Cl8Li5MnNa (space group Immm) was studied in GGA-PBE, where its bulk modulus equals 26 GPa.

Within CHGNet 0.3.0 (machine-learned potential), MgMoO6PbSr (space group I-4) is found to have a bulk modulus of 108 GPa.

Within MACE-MPA-0 (machine-learned potential), Cd4S3Se2Zn (space group R3m) is found to have a bulk modulus of 47 GPa.

AlAs3GaIn (space group P3m1) was studied in MACE-MPA-0+D3(BJ) (machine-learned potential), where its bulk modulus equals 70 GPa.

AsIn5P4 (space group R3m) was studied in SevenNet-l3i5 (machine-learned potential), where its bulk modulus equals 59 GPa.

rock-salt MgSe (space group Fm-3m) was studied in GGA-PBEsol, where its bulk modulus equals 66 GPa. As measured, it has a bulk modulus of 62.8 GPa (powder, energy-dispersive X-ray diffraction under pressure).

Ta2NbTe6 (space group C2/m) was studied in PET-MAD-S 1.6 (machine-learned potential), where its bulk modulus equals 25 GPa.

ZrTiN2O (space group Cc) was studied in GGA-PBE, where its bulk modulus equals 185 GPa.

zinc-blende GaSb (space group F-43m) was studied in GGA-PBEsol, where its bulk modulus equals 52 GPa. Experiment gives it a bulk modulus of 56 GPa (zincblende).

As2BaCuNi (space group I-4m2) was studied in GGA-PBE, where its bulk modulus equals 63 GPa.

GeN4SiZn2 (space group Pc) was studied in MACE-MPA-0 (machine-learned potential), where its bulk modulus equals 180 GPa.

tetragonal tungsten trioxide (space group P4/nmm) was studied in GGA-PBE (remark: doubtful), where its bulk modulus equals 141 GPa. Measurements on WO3 (P21/c) find a bulk modulus of 27 GPa.

HfSi4Ti2Zr (space group Pm) was studied in SevenNet-0 (machine-learned potential), where its bulk modulus equals 140 GPa.

Within PET-OMAD-S (machine-learned potential), InN2Sc (space group P4/mmm) is found to have a bulk modulus of 182 GPa.

AsGa2In2N3 (space group Cm) was studied in PET-OMAD-S (machine-learned potential), where its bulk modulus equals 103 GPa.

Within PET-MAD-S 1.6+D3(BJ) (machine-learned potential), N7Sc5Y2 (space group C2/m) is found to have a bulk modulus of 178 GPa.

Li2NaO6Rh3 (space group C2/m) was studied in SevenNet-l3i5 (machine-learned potential), where its bulk modulus equals 131 GPa.

Cd2Hg2SSe3 (space group Pm) was studied in MACE-MPA-0 (machine-learned potential), where its bulk modulus equals 41 GPa.

Within GGA-PBE, CoRh (space group P-6m2) is found to have a bulk modulus of 216 GPa.

wurtzite silicon carbide was studied in Tersoff (force field), where its bulk modulus equals 224 GPa. Measurements on SiC (phase not stated) find a bulk modulus of 221 GPa.

AlGa2N4Sc (space group Cm) was studied in GGA-PBE, where its bulk modulus equals 208 GPa.

AsIn4PSb2 (space group Pm) was studied in GGA-PBEsol, where its bulk modulus equals 50 GPa.

Hf4ZrNbC2N4 (space group Amm2) was studied in PET-OMAD-S (machine-learned potential), where its bulk modulus equals 253 GPa.

Al3As4GaIn4P4 (space group P1) was studied in PET-OMat-S (machine-learned potential), where its bulk modulus equals 62 GPa.

Within r2SCAN meta-GGA, Al4IrNiPtRu (space group Pmmm) is found to have a bulk modulus of 215 GPa.

Within MACE-MPA-0 (machine-learned potential), BaBiSb5Sr (space group P4/mmm) is found to have a bulk modulus of 44 GPa.

AsP4Sb3 (space group P1) was studied in PET-MAD-S 1.6+D3(BJ) (machine-learned potential) (remark: doubtful: it relaxed to a cell whose proportions differ from the given one's by over 8%), where its bulk modulus equals 27 GPa.

CuAu-I AlAs2Ga was studied in SevenNet-l3i5 (machine-learned potential), where its bulk modulus equals 63 GPa.

Within SevenNet-l3i5 (machine-learned potential), IrCuAl3 (space group P3m1) is found to have a bulk modulus of 143 GPa.

fcc iridium was studied in PET-OMat-S (machine-learned potential), where its bulk modulus equals 334 GPa. Experiment gives Ir (Fm-3m) a bulk modulus of 365.79 GPa (298 K).

Within GGA-PBEsol, Sn5Si7 (space group Cm) is found to have a bulk modulus of 65 GPa.

CdHgS4Zn2 (space group P-42m) was studied in MACE-MPA-0 (machine-learned potential), where its bulk modulus equals 59 GPa.